First-principles data

- Zr2IrAuSn2 (R3m): PBEsol volume 21.5 Å³ per atom
- MnLi₂N₂ (No. 164), uniaxial strain ∥ [11̄00]: +1.5%, transverse dimensions constant: HSE06 largest spin moment on one atom 3.173 μB
- Mo₂Ti₂CN (No. 65): MACE-MPA-0 (machine-learned potential) volume 12.4 Å³ per atom
- Sc₃Si₂N₃O₄ (No. 119), at a pressure of 2.5 GPa: r2SCAN volume 9.4 Å³ per atom
- In2Ag3Sn2 (C2/m), +1.5% shear strain between [100] and [010]: PBE density of states within about 0.2 eV of the Fermi level 0.343 states/eV per atom, energy relative to the unstrained cell 0.005 meV/atom, shear stress 0.098 GPa
- Zn2PBr (R3m), +1% biaxial strain in the (0001) plane: PBE+D3(BJ) lattice constant a 4.025 Å, lattice constant c 20.24 Å, density 4.239 g/cm³, mean distance to the nearest neighbour 2.370 Å, shortest distance from Br to its first shell of neighbours 2.650 Å, longest distance from Br to its first shell of neighbours 2.650 Å
- BiSbTe₃ (No. 10): PBE+D3 computed smallest direct gap 0.255 eV
- cubic perovskite lead metastannate (No. 221), at a pressure of 2 GPa: PET-OMat-S (machine-learned potential) volume 13.9 Å³ per atom [lab value: PbSnO3 (Fd-3m) at ambient pressure: volume 15.39 Å³/atom (diffraction)]